Q: What does rev-vdW-DF2 give for rhombohedral Na$_{2}$Mg(CO$_{3}$)$_{2}$ (R$\bar{3}$)?
A: The unit-cell parameter a is 4.956 angstrom and the lattice constant c is 16.333 angstrom.
Experiment gives Na2Mg(CO3)2 (R-3) a = 4.942, c = 16.406 Å (single crystal, single-crystal X-ray diffraction).

Q: What does B3LYP give for Heusler Pd$_{2}$HfAl?
A: The unit-cell parameter a is 6.466 angstrom.
When it is measured, a = 6.376 Å (polycrystal, powder XRD).

Q: What does BEEF-vdW give for FeB-type HfSi (Pnma)?
A: The unit-cell parameter a is 6.894 angstrom, the length of lattice vector b is 3.782 angstrom and the lattice constant c is 5.243 angstrom.
When it is measured, a = 6.889, b = 3.772, c = 5.223 Å (diffraction, on the paper's own axes).

Q: What does B3LYP give for ZrSnS3 (Pnma) (remark: it relaxed far from the starting structure)?
A: The unit-cell parameter a is 10.031 angstrom, the length of lattice vector b is 3.802 angstrom and the lattice constant c is 15.041 angstrom.
Measurements on it find a = 9.188, b = 3.717, c = 13.839 Å (diffraction, on the paper's own axes).

Task: estimate the BEEF-vdW result for orthorhombic perovskite NaMgF$_{3}$.
Answer: unit-cell parameter a 5.618 angstrom, length of lattice vector b 7.819 angstrom and lattice constant c 5.462 angstrom
When it is measured, a = 5.482, b = 7.644, c = 5.338 Å (150 K, diffraction, on the paper's own axes).

Q: What does AM05 give for γ-CuTi-type TiAg?
A: The unit-cell parameter a is 2.874 angstrom and the lattice constant c is 8.046 angstrom.
Experimentally, it has a = 2.903 Å.

Task: estimate the GGA-PBEsol result for calcite-type NiCO$_{3}$.
Answer: unit-cell parameter a 4.570 angstrom and lattice constant c 14.500 angstrom
In the lab, NiCO3 (R-3c) shows a = 4.598, c = 14.723 Å (calcite type, 299 K, X-ray diffraction).

Q: What does revTPSS give for hexagonal Cs$_{2}$W$_{3}$O$_{9}$(TeO$_{3}$) (P6$_{3}$)?
A: The unit-cell parameter a is 7.376 angstrom and the lattice constant c is 12.568 angstrom.
Measurements on Cs2W3O9(TeO3) (P63) find a = 7.328, c = 12.408 Å (296 K, diffraction).

Q: What does GGA-PBEsol give for monoclinic NaSmP$_{2}$S$_{6}$ (P2$_{1}$/c)?
A: The unit-cell parameter a is 11.589 angstrom, the length of lattice vector b is 7.301 angstrom, the lattice constant c is 10.954 angstrom and the angle between the a and c axes is 112.00 °.

Task: estimate the revPBE result for MnI2 (P-3m1) (remark: it relaxed far from the starting structure).
Answer: unit-cell parameter a 4.220 angstrom and lattice constant c 9.467 angstrom
Experiment gives it a = 4.16, c = 6.82 Å (CdI2 type).

Task: estimate the SCAN result for monoclinic AlBr$_{3}$ (P2$_{1}$/c).
Answer: unit-cell parameter a 7.528 angstrom, length of lattice vector b 7.109 angstrom, lattice constant c 10.317 angstrom and angle between the a and c axes 96.97 °

Task: estimate the revPBE result for B20 PtAl.
Answer: unit-cell parameter a 4.937 angstrom
Measurements on it find a = 4.864 Å (FeSi type (B20)).